Simulation summary

formula  space group  system  functional  remark  result  experimental value
ZrPd2Al  P63/mmc  -  PET-OMAD-S (machine-learned potential)  without LO-TO splitting  top zone-centre optical mode 314 1/cm  -
MnAg5Al  P4/mmm  -  PBEsol+SOC  -  net spin moment 0.00 μB per atom  -
CsSrCO3F  P-6m2  -3% biaxial strain in the (11-20) plane  r2SCAN  -  strain-induced change in total energy 10.83 meV/atom; average in-plane stress (tensile positive) -3.200 GPa  -
cubic VCd3  Pm-3m  -1% uniaxial deformation along [110]  PBEsol  not the ground state  spin polarization ratio near the Fermi energy 28.19 %  -
C9H4Cl3IO  P-1  at 1.5 GPa  r²SCAN+D3(BJ)-ATM  -  volume per atom 13.6 Å³/atom  C9H4Cl3IO (P-1) at ambient pressure: volume 15.76 Å³/atom (296 K, diffraction)
orthorhombic Th4N2Bi2SO  C222  +1.5% isotropic strain within the (100) plane  PBEsol  -  volume per atom 23.2 Å³/atom  -
Hg2Sn2AsSb3  Amm2  -  MS-PBEl  doubtful: it includes the strain energy of another functional's geometry  formation energy 0.03 eV per atom  -
monoclinic Mg2Ni2Si3  C2/m  +2% [100] uniaxial strain, lateral dimensions fixed  r2SCAN  -  mean nearest-neighbor separation 2.392 Å; shortest Mg nearest-neighbour distance 2.598 Å; distance from Mg to its farthest first-shell neighbor 3.117 Å  -
trigonal Be2Zn2S3Se  P3m1  -  PET-MAD-S 1.6 (machine-learned potential)  -  single-crystal elastic constant C44 38.78 GPa; Poisson's ratio (Hill) 0.266; longitudinal sound speed in the polycrystalline material 5.986 km/s; speed of sound (shear waves, polycrystal) 3.381 km/s; Debye temperature Θ_D from the average sound velocity 429.4 K  -
trigonal NbVI6  P-31m  -1.5% uniaxial deformation along [11-20]  r²SCAN+D3(BJ)  -  volume per atom 35.7 Å³/atom  -
orthorhombic Cu2MnSnS4  Aem2  -  SevenNet-l3i5 (machine-learned potential)  -  formation energy -0.37 eV per atom  -
tetragonal PdSn6  P4/mmm  -  SevenNet-l3i5 (machine-learned potential)  doubtful: it relaxed to a cell whose proportions differ from the given one's by over 8%  G_VRH 4.43 GPa; E_VRH 12.92 GPa; single-crystal elastic constant C11 70.68 GPa; single-crystal elastic constant C12 55.86 GPa; single-crystal elastic constant C13 42.64 GPa; single-crystal elastic constant C33 62.46 GPa  -
tetragonal YCuZnGa2  I4mm  -  PET-OMat-S (machine-learned potential)  -  lowest zone-center optical phonon frequency (negative if imaginary) 77.30 1/cm  -
trigonal HfZr3Pb2As2  P-3m1  P-3m1 site ordering, fraction of unlike pairs = 17%  r²SCAN+rVV10+SOC  doubtful: it includes the strain energy of another functional's geometry  relative energy vs. P3m1 ordering 0.090 meV/atom  -
RuCu3Al5  I-4m2  -2.4% uniaxial strain along [100]  r2SCAN  -  DOS within ~0.2 eV of E_F 0.444 states/eV per atom; strain-induced change in total energy 2.996 meV/atom; σ (uniaxial, tension positive) -2.140 GPa  -
orthorhombic SrCu3InTe4  Ama2  -  r2SCAN  -  hole effective mass (harmonic mean over directions) 0.247 m_0  -
tetragonal Na2MnSnSe4  I-4  -  PBEsol  -  calculated band gap 0.78 eV  -
rhombohedral CaBi2S4  R-3m  -  r²SCAN+D3(BJ)  -  unit-cell edge length a 4.018 Å; cell parameter along the c axis 37.97 Å; density 5.501 g/cm³; mean nearest-neighbor separation 2.764 Å  -
monoclinic PdGeS2Se  C2/m  -  r²SCAN+rVV10  -  unit-cell edge length a 14.32 Å; cell parameter along the b axis 3.503 Å; cell parameter along the c axis 9.364 Å; density 4.777 g/cm³; mean nearest-neighbor separation 2.284 Å; cell angle beta (conventional cell) 107.5 deg  -
monoclinic NbWS5  P2_1/m  -  HSE06  -  calculated band gap 0.00 eV  -
cubic Ti3Al  Pm-3n  -  PBEsol  -  volume per atom 16.2 Å³/atom  Ti3Al (P63/mmc): volume 16.72 Å³/atom (300 K, diffraction)
orthorhombic PbHg3STe3  Pmm2  -  MVS  -  calculated band gap 1.24 eV  -
trigonal ZnAl2S4  P-3m1  -  PET-OMat-S+D3(BJ) (machine-learned potential)  -  formation energy -0.99 eV per atom  -
trigonal CaMgCu2As2  P-3m1  -  PBEsol  -  volume per atom 17.7 Å³/atom  -